Bi₃Te₂S₂ (C2/m) by r2SCAN+rVV10 -> density 6.99 g/cm³, energy above competing phases 146 meV/atom, cohesive energy 2.89 eV/atom, states at Fermi level 0.44 per eV per atom
Mg₂SiO₄ (P3̄m1) by Boltzmann equation in the hybrid HSE06 -> share of the lattice thermal conductivity that is tunnelling between modes in HSE06 at 300 K 5.93 %, ratio of the best direction's lattice thermal conductivity to the worst's at 300 K by the Boltzmann equation in HSE06 2.52, lattice thermal conductivity in its worst direction at 300 K by the Boltzmann equation in HSE06 5.09 W/(m K), mean width of the phonons, as a share of their frequency, in HSE06 at 300 K 1.6 %, mean lattice thermal conductivity at 300 K by the Boltzmann equation in HSE06 7.67 W/(m K); vs measured: Mg2SiO4 (forsterite, Pnma): thermal conductivity = 5.06 W/(m K) (293 K)
Ho₃ScO₆ (R3̄) by r2SCAN (remark: 4f moments left out) -> net magnetic moment 0.00 μB/atom
Sc11Rh4In9 (Cmmm) by r2SCAN+rVV10 -> volume 20.4 Å³/atom
ordered AlSb₀.₅As₀.₅ (P4̄m2) by PBEsol, with HSE06's band energies -> acoustic phonons' share of the electrons' resistance, to the nearest 5% 10 %, momentum relaxation time of electrons 210 fs, electron mobility from full matrix elements, along the best axis 1700 cm²/(V s), size of the Seebeck coefficient with 10¹⁸ electrons per cm³, by that model 240 μV/K, electrons' density-of-states mass on HSE06's bands 0.20 mₑ, electron mobility in the basal plane, where the crystal is tetragonal, trigonal or hexagonal 1700 cm²/(V s)
h-YInO₃ by HSE06 -> computed least direct gap 3.87 eV
Ra2Sn (Pnma), (100) surface by r2SCAN -> surface energy 0.44 J/m2
MoN₂ (P6̄m2) by r2SCAN -> electronic permittivity by r2SCAN 14.88
ErMnAl(121) surface (Imma) by r2SCAN -> work function 3.58 eV
HfZrTi2Sb2 (I4mm) by PBEsol -> shear modulus 50 GPa, Young's modulus 133 GPa
KLiTe (P4/nmm) by r2SCAN -> electronic permittivity by r2SCAN 4.10
YAgTe₂ (P4̄2₁m) by r2SCAN, of the electrons alone, at long wavelengths -> birefringence 0.142, refractive index 3.121
Sc₂MgO (R3̄m) by r2SCAN with the coupling to phonons -> Sommerfeld coefficient γ in r2SCAN, with any correction for spin-orbit coupling 9.11 mJ/(mol K²)
Ca₂Ni₂Cu (Immm) by r2SCAN+rVV10 -> ratio of the second-greatest to the greatest of the three principal plasma energies 0.91, share of sunlight that a flat surface absorbs 44 %, transmittance of daylight through a film 10 nm thick 31 %, plasmonic quality −ε1/ε2 at 633 nm 0.09, reflectance at 633 nm 51 %, contrast of the reflectance between polarisations at 633 nm 19 points
Mg₃MoN₄ (Pmn2₁) by an optimally tuned hybrid with spin-orbit coupling -> computed band gap 4.56 eV
ReO3-type AlF₃(100) surface by r2SCAN+rVV10 -> surface energy 1.10 J/m2
Ca₂TlPb₅ (Pbam) by r2SCAN+rVV10 -> density 9.51 g/cm³, energy above competing phases -2 meV/atom, cohesive energy 3.18 eV/atom, states at Fermi level 0.44 per eV per atom
LiHf₃Te₆ (P3̄m1) by the Boltzmann equation for a metal (on r2SCAN's electron-phonon coupling, with PBEsol's spin-orbit correction) -> mean free path of electrons at 300 K in r2SCAN, with any correction for spin-orbit coupling 3.2 nm, phonon-limited resistivity at 300 K in r2SCAN, with any correction for spin-orbit coupling 131.21 μΩ cm, resistivity at 300 K of a square wire 8 nm wide in r2SCAN, with any correction for spin-orbit coupling 107.9 μΩ cm, Drude lifetime of the electrons at 300 K in r2SCAN, with any correction for spin-orbit coupling 6.0 fs, ratio of the highest to the lowest resistivity by direction 80.08, phonon-limited resistivity at 300 K along the best direction 88.02 μΩ cm
KTa2Te4 (C2/m) by r2SCAN+rVV10 -> computed band gap 0.00 eV
ScIn₃S₆ (I4₁/amd), temperature: 300 by Boltzmann equation in r2SCAN -> mean lattice thermal conductivity at 300 K by the Boltzmann equation in r2SCAN 2.25 W/(m K), lattice thermal conductivity in r2SCAN at 300 K in the worst direction 2.25 W/(m K), ratio of the best direction's lattice thermal conductivity to the worst's at 300 K by the Boltzmann equation in r2SCAN 1.00, mean width of the phonons, as a share of their frequency, at 300 K by the Boltzmann equation in r2SCAN 2.69 %, share of the lattice thermal conductivity that is tunnelling between modes at 300 K by the Boltzmann equation in r2SCAN 13.21 %
BaYZn₂Ge₂ (P6₃/mmc) by r2SCAN -> volume 23.6 Å³/atom
YFeSbO₆ (C2) by r2SCAN -> largest atomic moment 3.13 μB, magnetisation 0.00 T, lead of parallel spins over the best other order -6 meV per magnetic atom
Ba₅V₅O₁₄ (P3̄m1) by r2SCAN -> formation energy -2.98 eV/atom
La₃Ga₅GeO₁₄ (P321) by r2SCAN -> formation energy -2.64 eV/atom
LaWN₃ (R3c) by r2SCAN+D4 -> net magnetic moment 0.00 μB/atom
BiSc₃Te₂ (P3̄m1) by r2SCAN+rVV10 -> density 6.45 g/cm³, energy above competing phases 54 meV/atom, cohesive energy 4.52 eV/atom, states at Fermi level 0.60 per eV per atom
Pd₇AuAs₂ (I4/mmm) by r2SCAN -> density 11.17 g/cm³, energy above competing phases 30 meV/atom, cohesive energy 4.07 eV/atom, states at Fermi level 0.51 per eV per atom
Pt2TlSb3 (Pm) by r2SCAN, for the best-conducting or the mean polarisation -> energy of the lowest plasmon for the best-conducting or the mean polarisation 15.70 eV
Mn₂Pd₄AlSn(112̄3) surface (R3̄m) by r2SCAN -> work function 4.39 eV
ZnInAlTe4 (I-4), (100) surface by r2SCAN -> ionization energy 5.51 eV
B20 RhSn by r2SCAN -> volume 17.1 Å³/atom; vs measured: volume = 16.92 Å³/atom (diffraction)
BeGeAsP (Cc) by r2SCAN+rVV10 -> bulk modulus 86 GPa